LiBH4 (Pnma): calculated and measured properties

### Bulk modulus
| source | value | notes |
|---|---|---|
| DFT (r2SCAN) | 15 GPa | calculated |
| experiment | 14.5 GPa | - |

### Formation energy
| source | value | notes |
|---|---|---|
| DFT (LDA) | -0.414 eV/atom | calculated |
| LAK | -0.409 eV/atom | calculated |
| PBE0 | -0.36 eV/atom | calculated |
| r²SCAN+D3 | -0.382 eV/atom | calculated |
| MS2 | -0.411 eV/atom | calculated |
| DFT-PBE | -0.338 eV/atom | calculated |
| BEEF-vdW, with its ensemble's spread | -0.327 eV/atom | calculated |
| hybrid DFT (HSE06) | -0.359 eV/atom | calculated |
| vdW-DF2 | -0.436 eV/atom | calculated |
| AM05 | -0.292 eV/atom | calculated |
| DFT (r2SCAN) | -0.374 eV/atom | calculated |
| DFT-PBEsol | -0.343 eV/atom | calculated |
| PBE+D3 | -0.35 eV/atom | calculated |
| HSE06+D3 | -0.364 eV/atom | calculated |
| experiment | -190.8 kJ/mol, or -0.3296 eV/atom | formation enthalpy, 298 K |
| experiment | -191 kJ/mol, or -0.33 eV/atom | formation enthalpy, orthorhombic |
| experiment | -45 kcal/mol, or -0.325 eV/atom | formation enthalpy, 298 K |
| experiment | -184.7 kJ/mol, or -0.3191 eV/atom | formation enthalpy, powder, 298.15 K, calorimetry of hydrolysis in aqueous HCl |

### Density
| source | value | notes |
|---|---|---|
| rev-vdW-DF2 | 0.72 g/cm³ | calculated |
| r²SCANh | 0.7 g/cm³ | calculated |
| DFT (r2SCAN) | 0.7 g/cm³ | calculated |
| experiment | 0.666 g/cm³ | - |
| experiment | 660 kg/m³, or 0.66 g/cm³ | 298 K |
| experiment | 0.67 g/cm³ | - |
| experiment | 0.68 g/cm³ | - |